Cs3SO4F [P-43m]; PBEsol+D3; mean atomic volume: 22.2 Å^3/atom
orthorhombic SrCa3SiGe [Pmc21]; MACE-MPA-0+D3(BJ) (machine-learned potential); mean atomic volume: 27.7 Å^3/atom
orthorhombic Nb2PtPd3 [Pmm2], biaxially strained by -1.5% in the (100) plane; r²SCAN; mean atomic volume: 15.4 Å^3/atom
Fr2ZrH6 [P-3m1]; PET-MAD-S 1.6+D3(BJ) (machine-learned potential); mean atomic volume: 20.3 Å^3/atom
tetragonal calcium nickel nitride [P4/mmm]; r²SCAN; mean atomic volume: 14.9 Å^3/atom [experiment: CaNiN (P42/mmc): volume = 14.98 Å³/atom (diffraction)]
In3GaAl2P6 [C222]; SevenNet-l3i5 (machine-learned potential); mean atomic volume: 23.6 Å^3/atom
orthorhombic Fe3Al2Si4 [Cmcm]; HSE; mean atomic volume: 12.0 Å^3/atom [experiment: volume = 12.81 Å³/atom (293 K, diffraction)]
tetragonal In4GeS3 [I4/mmm]; MACE-MPA-0 (machine-learned potential); mean atomic volume: 22.6 Å^3/atom
trigonal TaTi2Si3C6 [P3m1]; DFT-LDA; mean atomic volume: 11.6 Å^3/atom
trigonal Mn2Pt3Zn [P-3m1]; GGA-PBEsol (remark: not the ground state); mean atomic volume: 14.3 Å^3/atom
tetragonal HfTi3N2 [P4mm]; r2SCAN+SOC; mean atomic volume: 13.0 Å^3/atom
In4P2BiSb [Pmm2], -1.5% uniaxial strain along [100]; PBEsol+D3(BJ); mean atomic volume: 29.8 Å^3/atom